DFT results

MgHgSn2As4 in I-4
functional: r2SCAN+rVV10
average volume per atom: 27.7 Å^3/atom

C4H8Cl2NpO3 in C2/c
functional: r2SCAN+rVV10
average volume per atom: 11.8 Å^3/atom
lab value: volume 12.58 Å³/atom (100 K, diffraction)

Ti3Pt5 in Ibam
functional: DFT (r2SCAN)
average volume per atom: 15.4 Å^3/atom
lab value: volume 15.21 Å³/atom (diffraction)

Ba5Ga2As6 in Pbam
functional: r2SCAN+rVV10
average volume per atom: 30.8 Å^3/atom

Y6Si2SbTe3 in C2/m
functional: r2SCAN+rVV10
average volume per atom: 28.0 Å^3/atom

Pd8Zn2Se in Immm
functional: DFT (r2SCAN)
average volume per atom: 15.3 Å^3/atom

HgAl2Te3S in P1
functional: r2SCAN+rVV10
average volume per atom: 29.8 Å^3/atom

Y2PdGe2 in C2/m
functional: DFT (r2SCAN)
average volume per atom: 20.8 Å^3/atom